Computed values

| Formula | Symmetry | System | Functional | Remark | Result | observed |
|---|---|---|---|---|---|---|
| La2 O6 Ru1 Sr1 | R-3, no. 148 | neutral vacancy on the O sublattice (VO), 30-atom supercell | r2SCAN meta-GGA | - | net spin magnetisation per cell 6 μ_B; largest atomic spin magnetic moment 1.407 μ_B | - |
| NaBiTi2O6 | P4mm | - | r2SCAN meta-GGA | - | calculated largest energy gap near the Fermi level 2.830 eV; calculated HOMO-LUMO energy gap ΔEHL 2.830 eV | Na0.5Bi0.5TiO3 (alloy, R3c): optical gap 3.03 eV (ceramic, direct-gap Tauc extrapolation, UV-visible Tauc plot) |
| Ag1 Cl6 Cs2 Pb1 | I4/m, no. 87 | neutral Ag-on-Cl antisite defect (AgCl), 40-atom supercell | HSE12s | - | D(E) averaged from about 0.4 eV below to about 0.4 eV above EF 0.127 states/eV per atom | - |
| V5S8 | C2/m | - | DFT (PBEsol) | - | D(E) averaged from about 0.4 eV below to about 0.4 eV above EF 0.664 states/eV per atom; spin polarization ratio near the Fermi energy 18.53 %; largest atomic spin magnetic moment 1.431 μ_B | ordered moment 1.5 μB (for V, neutron diffraction) |
| alpha-tungsten diphosphide | - | Si dopant on a P site (SiP) (8-fold site), 1 out of 24 | optB88-vdW | - | D(E) averaged from about 0.4 eV below to about 0.4 eV above EF 0.337 states/eV per atom | - |
| F6 Mg1 Mn1 Rb2 | P4/mmm, no. 123 | Ca dopant on a Mg site (CaMg), 1 out of 4 | r²SCAN+rVV10 | not the ground state | net spin magnetisation per cell 20 μ_B; largest atomic spin magnetic moment 4.384 μ_B | - |
| Co1 Sc1 Sn4 | Fmmm, no. 69 | neutral H in an interstitial position (H(i)), 24-atom supercell | vdW-DF2 | - | D(E) averaged from about 0.4 eV below to about 0.4 eV above EF 0.535 states/eV per atom | - |
| As2 Sc6 Se1 Te3 | C2/m, no. 12 | neutral vacancy on the Sc sublattice (VSc) (next to 1 As, 2 Se and 3 Te), 36-atom supercell | r2SCAN meta-GGA | - | mean outward displacement of first-shell atoms from the defect site 0.008 angstrom; maximum change in position of a host atom 0.098 angstrom | - |
| S4 Sn1 Ta1 | P21/m, no. 11 | vanadium dopant on a Ta site, 1 out of 4 | HISS | - | net spin magnetisation per cell 2 μ_B; largest atomic spin magnetic moment 2.295 μ_B | - |
| Au5 Ni1 | - | (100)-cut slab, ~13 Å thick ({100} of the parent tetragonal lattice) | HSE06 hybrid DFT | - | D(E) averaged from about 0.2 eV below to about 0.2 eV above EF 0.341 states/eV per atom | - |
| Ge1 Ni4 Si1(1 0 0) surface | Pmn21, no. 31 | t_film = 5.6 Å | HSE06 hybrid DFT | - | D(E) averaged from about 0.2 eV below to about 0.2 eV above EF 0.323 states/eV per atom | - |
| SiO2 | C2/c | Te substituting for Si (site 1 of 2), 1 in 12 | MACE-MPA-0 (machine-learned potential) | - | substitution energy 6.6 eV | - |
| pentatitanium trisilicide | I4/mcm, no. 140 | neutral C in an interstitial position (C(i)), 32-atom supercell | BEEF-vdW | - | D(E) averaged from about 0.4 eV below to about 0.4 eV above EF 0.973 states/eV per atom | - |
| B1 Ni2 Sc1 | P3212, no. 153 | Co dopant on a Ni site (CoNi), 1 out of 18 | DFT (PBEsol) | - | calculated HOMO-LUMO energy gap ΔEHL 0.000 eV | - |
| Fe1 N6 Ti5(0 1 0) surface | C2/m, no. 12 | t_film = 8.9 Å | r2SCAN meta-GGA | not the ground state | E_vac − EF 3.3 eV | - |
| C2 Hf3 N3 Zr2 | Cm, no. 8 | - | HSE12 | - | D(E) averaged from about 0.4 eV below to about 0.4 eV above EF 0.191 states/eV per atom | - |